DFT results

Bi2InSbTe6 (Cm) by PET-OMat-S+D3(BJ) (machine-learned potential) → atomic volume 32 Å3/atom
chalcopyrite AgGaS2 (I-42d) by DFT (r2SCAN) → atomic volume 21 Å3/atom; vs measured: volume = 21.15 Å³/atom (diffraction)
La3ScO6 (R3) by SevenNet-l3i5+D3(BJ) (machine-learned potential) → atomic volume 16 Å3/atom
Zr3C2 (R-3c) by PET-OMAD-S (machine-learned potential) → atomic volume 15 Å3/atom
Pd3Au (Fm-3m) by DFT (PBE) → atomic volume 16 Å3/atom
ordered Si0.5Ge0.5 (Iba2) by DFT (PBEsol) → atomic volume 19 Å3/atom
germanium-III by PET-OMat-S (machine-learned potential) → atomic volume 22 Å3/atom; vs measured: volume = 20.45 Å³/atom (diffraction)
CsCdBr3 (P63/mmc) by DFT (r2SCAN) → atomic volume 35 Å3/atom; vs measured: CsCdBr3 (P63mc): volume = 34.87 Å³/atom (293 K, diffraction)
chromium silicon telluride (CrSiTe3) (R-3) by rev-vdW-DF2 → atomic volume 27 Å3/atom
W2MoSi6 (C222) by SevenNet-0 (machine-learned potential) → atomic volume 14 Å3/atom
B2 nickel monoaluminide (Pm-3m) by DFT (r2SCAN) → atomic volume 12 Å3/atom; vs measured: volume = 11.96 Å³/atom (diffraction)
NbW2Mo2 (C2/m) by DFT (PBE) → atomic volume 16 Å3/atom
TaNbSe8 (P422) by DFT (PBE) → atomic volume 23 Å3/atom
RuCoNiGe6 (P3m1) by DFT (PBE) → atomic volume 16 Å3/atom
ScBN2 (Pmc21) by DFT (r2SCAN) → atomic volume 10 Å3/atom
GeSi2 (P-1) by DFT (PBEsol) → atomic volume 21 Å3/atom